DFT results

[r²SCAN+D3(BJ)] H2Sb2ZrO6 in #164: formation energy = -1.50 eV atom⁻¹
[PET-OMat-S (machine-learned potential)] MoTiSiC3 in #156: modulus of rigidity (Hill average) = 60.41 GPa, aggregate Young's modulus Y (VRH) = 163.5 GPa, c11 = 280.5 GPa, c12 = 120.7 GPa, c13 = 139.5 GPa, c33 = 322.4 GPa
[DFT (PBEsol)] InLa7 in #225, uniaxially strained by +4.5% along [110]: electronic DOS in a window of about ±0.2 eV centered on the Fermi energy = 1.294 states/eV per atom, strain energy = 8.675 meV atom⁻¹, stress along the uniaxial loading direction (positive for tension) = 1.895 GPa
[AM05] GaPt2Sc in #119: electronic DOS in a window of about ±0.2 eV centered on the Fermi energy = 0.337 states/eV per atom, average v_F = 6.262 10⁵ m/s
[HSE06+D3(BJ)] Ta2HfSnS8 in #10: formation energy = -1.18 eV atom⁻¹
[DFT (r2SCAN)] AlZrHf2C4 in #47: electronic DOS in a window of about ±0.2 eV centered on the Fermi energy = 0.387 states/eV per atom, modulus of rigidity (Hill average) = 134.7 GPa, aggregate Young's modulus Y (VRH) = 336.9 GPa, ν (Hill average) = 0.250, polycrystalline longitudinal sound velocity = 6.714 km s⁻¹, v_t (polycrystal) = 3.874 km s⁻¹
[N12] PdK2S2 in #36: formation energy = -0.79 eV atom⁻¹
[revTPSS] CuAuSrGe2 in #119: V/N = 19.2 Å3/atom
[WC] MnRh in Pmma (remark: not the ground state; doubtful): electronic DOS in a window of about ±0.2 eV centered on the Fermi energy = 0.973 states/eV per atom, average v_F = 3.471 10⁵ m/s
[HISS] BiLa3Se3 in #12: effective mass of electrons = 0.38 mₑ
[BEEF-vdW] Cu7Co in #69: electronic DOS in a window of about ±0.4 eV centered on the Fermi energy = 0.572 states/eV per atom, largest atomic spin magnetic moment = 1.557 μB
[OFR2] Ti2Hf2CN3 in #164: V/N = 10.7 Å3/atom
[DFT (PBEsol)] SnAl5 in #65: minimum optical phonon frequency ω_min at the Γ point (imaginary modes negative) = 40.08 cm⁻¹
[optB88-vdW] AuRuHf2 in #225: formation energy = -0.55 eV atom⁻¹
[DFT (r2SCAN)] K4STe in #166: formation energy = -1.22 eV atom⁻¹
[DFT (r2SCAN)] δ-Sb2Te, uniaxially strained by +1.6% along [1-100], zero transverse strain: electronic DOS in a window of about ±0.2 eV centered on the Fermi energy = 0.066 states/eV per atom
[WC] RuBaAs in #129, biaxially strained by +2% in the (001) plane (remark: doubtful: it relaxed to a cell whose proportions differ from the given one's by over 8%): computed electronic band gap = 0.00 eV
[DFT (PBEsol)] BaSr3AsSbBr2 in Pm (remark: doubtful): harmonic average of the effective mass of holes over crystal directions = 0.511 mₑ
[DFT (r2SCAN)] CuGeSiP3 in #8: theoretical density = 3.854 g/cm³, average distance from each atom to its closest neighbor = 2.249 Å, unit cell dimension a = 12.36 Å, lattice constant b = 3.731 Å, unit-cell edge length c = 5.319 Å, conventional-cell β = 115.4 deg
[LDA+U] PdHgF6 in R-3: V/N = 12.5 Å3/atom
[DFT (r2SCAN)] zinc cyanamide in #122, at p = 6 GPa: computed electronic band gap = 4.11 eV [measured: ZnCN2 (I-42d) at ambient pressure: band gap = 4.32 eV (indirect gap)]
[DFT (r2SCAN)] Pb4CaSe4S in #87: harmonic average of the effective mass of holes over crystal directions = 0.287 mₑ, Γ-point frequency of the computational cell's topmost phonon branch = 192.6 cm⁻¹, ΔE_mix vs. I4/m CaPb4S5 and I4/m CaPb4Se5 = 4.487 meV atom⁻¹
[DFT (r2SCAN)] SiGe in #69, at p = 3 GPa (remark: without LO-TO splitting): highest phonon wavenumber at q = 0 (without LO–TO splitting) = 520 cm⁻¹ [measured: Si0.5Ge0.5 (diamond-type random alloy, Fd-3m): highest zone-centre phonon = 490 cm⁻¹ (film, 300 K, Raman scattering)]
[rev-vdW-DF2] InNH2 in #160: V/N = 13.3 Å3/atom